First-principles data

Calculations on GeTeF6 (R-3) with r2SCAN yield an average electron effective mass of 0.35 m_0. With r2SCAN+D3(BJ), we obtain for MoSe2 (No. 187) (under 4 GPa pressure) a directionally averaged hole effective mass (harmonic mean) of 0.875 m_0. Experimentally, MoSe2 (P63/mmc) has a hole mass of 0.6 m_e (monolayer, 80 K, micro-ARPES). Calculations on Al4Co3Fe (No. 123) with PBEsol+SOC yield an electronic density of states near the Fermi level (within about 0.2 eV) of 0.520 states/eV per atom, a maximum atom-resolved spin moment of 0.337 μB and a maximum magnitude of the site-projected orbital moment of 0.016 μB. With HSE06, we obtain for GeScSi (No. 63) a calculated band gap of 0.0 eV. Calculations on BaFe2O6Sr (No. 123) (shear strain of +2.25% between the [001] and [100] directions) with vdW-DF (remark: doubtful) yield a spin polarization near EF of -24.60 %. With r2SCAN, we obtain for Be2BiP3Si2 (No. 5) a calculated density of 4.147 g/cc, a mean NN distance of 2.238 angstrom, a lattice parameter along the a axis of 11.83 angstrom, a lattice parameter b of 5.319 angstrom, a unit-cell edge length c of 5.342 angstrom and a ∠(a, c) of the conventional cell of 116.3 degrees. With r2SCAN, we obtain for FeGa2Ti2 (No. 127) ((001) plane strained biaxially by -3%) an electronic density of states near the Fermi level (within about 0.2 eV) of 0.567 states/eV per atom, a spin polarization near EF of 5.43 % and a maximum atom-resolved spin moment of 2.527 μB. With r2SCAN, we obtain for Al4AsInN4 (No. 82) a compression modulus of 156 GPa. With HSE06, we obtain for Au2Ni3PdTa2 (No. 72) (50% unlike-species pairs, Ibam ordering) (remark: doubtful: it includes the strain energy of another functional's geometry) a ΔE vs. C222 order of -9.151 meV/atom. With PBEsol, we obtain for MgZnHg2Te4 (I-42m) a compression modulus of 42 GPa. Calculations on RuFeP4 (P2/m) (+1% biaxial strain in the (001) plane) with rMS-RPBEl yield a strain-induced change in total energy of 3.762 meV/atom and a mean in-plane stress (negative in compression) of 4.541 GPa. With r2SCAN, we obtain for Ni2Si3V (No. 69) a ΔHf of -0.3 eV/atom. Calculations on Ruddlesden–Popper Li2Nb2O7Sr (No. 139) ((001) plane strained biaxially by +1%) with r2SCAN yield a calculated band gap of 2.0 eV. Calculations on Pb4SnS2Se3 (R-3m) with PET-OMat-S (machine-learned potential) yield a ΔHf of -0.5 eV/atom. Calculations on C3Ge3Si4Sn2 (No. 25) with TPSS yield an electronic density of states near the Fermi level (within about 0.4 eV) of 0.055 states/eV per atom. With optB86b-vdW+U+SOC, we obtain for GdOCl (P4/nmm) (+3% uniaxial strain along [001], other dimensions held) a maximum atom-resolved spin moment of 6.803 μB and a maximum magnitude of the site-projected orbital moment of 0.009 μB.